Computed values

GaAlB3N5 (R3m, #160), -0.75% (11-20) biaxial strain by PET-OMat-S (machine-learned potential) → strain energy 1.888 meV atom⁻¹, ⟨σ∥⟩ (tension positive) -4.878 GPa
Al4PAs3 (Cm, #8), Cm site ordering, fraction of unlike pairs = 42% by DFT (PBE) → lattice parameter a 13.30 Å, b 4.012 Å, unit-cell parameter c 6.950 Å, density 3.306 g/cm3, average nearest-neighbour interatomic distance 2.434 Å
MgZnO2 (P4/mmm, #123), uniaxial strain ∥ [110]: +3% by HSE06@PBE → theoretical smallest direct gap 4.364 eV; vs experiment: MgZnO2 (alloy, P63mc): band gap 4.5 eV (film)
rock-salt YSe (Fm-3m, #225) by DFT (PBE) → volume per atom 24 Å3/atom; vs experiment: volume 23.19 Å³/atom (diffraction)